DFT results

GGA-PBEsol run on Ni5PbGe (space group P4/mmm) finished: calculated Eg = 0.00 eV
GGA-PBEsol run on γ-MgH2 (space group Pbcn), -1.6% uniaxial strain along [010] finished: calculated Eg (direct) = 3.361 eV
HSE run on PdAg3 (space group P63/mmc) finished: DOS within ~0.2 eV of EF = 0.227 states/eV per atom
WC run on PbSn2Mg2Te5 (space group I4mm) finished: calculated Eg (direct) = 0.585 eV
WC run on Sr2AgMg (space group P21/m) finished: DOS within ~0.2 eV of EF = 0.685 states/eV per atom
HSE run on Co6PtGe4 (space group P3m1), +1.5% biaxial strain in the (0001) plane (remark: doubtful: this method may have relaxed the cell to another structure than the given one) finished: volume = 13.8 Å³ per atom
AM05 run on V5Mn4Cu (space group P4/mmm), at 9 GPa finished: DOS within ~0.2 eV of EF = 0.554 states/eV per atom
rev-vdW-DF2 run on W2CrTe4Se2 (space group P3m1), no spin finished: DOS within ~0.4 eV of EF = 0.426 states/eV per atom
r2SCAN+SOC run on Ba2PtCu (space group R3m), -2.25% biaxial strain in the (0001) plane, other dimensions held finished: DOS within ~0.2 eV of EF = 0.911 states/eV per atom, average Fermi velocity = 2.969 10⁵ m/s, E(ε) − E(0) = 9.760 meV/atom, avg. in-plane stress (+ = tension) = -1.888 GPa
PET-MAD-S 1.6 (machine-learned potential) run on ordered In0.75Al0.25P0.75As0.25 (space group Pmm2) finished: bulk modulus B = 66 GPa
r²SCAN run on KFeAlH6 (space group P312) (remark: doubtful) finished: hole effective mass mh* harmonically averaged over directions = 9.171 m_e
r²SCAN run on ordered Hf0.8Zr0.2Ir (space group P4/mmm), on the lattice of Hf4ZrCo5 finished: avg. NN distance rNN = 2.727 Å, d_avg (Ir site to first-shell neighbours) = 2.850 Å
GGA-PBEsol run on Hf5Ga3 (space group P63/mcm), +0.8% biaxial strain in the (0001) plane finished: volume = 19.4 Å³ per atom [expt.: unstrained Hf5Ga3 (P63/mcm): volume = 19.48 Å³/atom (diffraction)]
WC run on Y4Ti3O12 (space group R-3) finished: average electron effective mass = 1.62 m_e
r²SCAN run on Mg2Ga2O5 (space group P63/mmc) finished: median photon energy of the optical transitions = 10.10 eV
SCAN+rVV10 run on TaNbPd (space group P4/nmm) finished: DOS within ~0.2 eV of EF = 0.736 states/eV per atom
HSE run on Pb6S5Se (space group C2/m) finished: formation energy = -0.56 eV atom⁻¹
rMS-RPBEl run on zincblende Si0.5Sn0.5, -0.75% biaxial strain in the (111) plane finished: average electron effective mass = 0.14 m_e
GGA-PBEsol run on Ti3Co2RuSi3 (space group Amm2) finished: 589 nm reflectivity = 59.27 %, real part of the complex refractive index at 589 nm = 3.606, real part of the complex refractive index at 193 nm = 1.843, extinction coefficient k at 193 nm = 1.999
SOGGA run on TaV2 (space group Cmmm), +0.8% uniaxial strain along [100] finished: DOS within ~0.2 eV of EF = 1.607 states/eV per atom
DD-RSH-CAM run on C2H7ClN4O5 (space group P21/c), at 6 GPa finished: calculated Eg (direct) = 8.890 eV
rVV10 run on PdSe2 (space group P63/mmc) finished: volume = 21.9 Å³ per atom [expt.: PdSe2 (Pbca): volume = 21.20 Å³/atom (diffraction)]
WC run on CsRbSn2O3 (space group R-3m) (remark: doubtful: it includes the strain energy of another functional's geometry) finished: formation energy = -1.46 eV atom⁻¹
GGA-PBEsol run on HfVSb (space group I4/mmm), -0.5% biaxial strain in the (110) plane finished: DOS within ~0.2 eV of EF = 0.550 states/eV per atom, E(ε) − E(0) = 1.028 meV/atom, avg. in-plane stress (+ = tension) = -1.819 GPa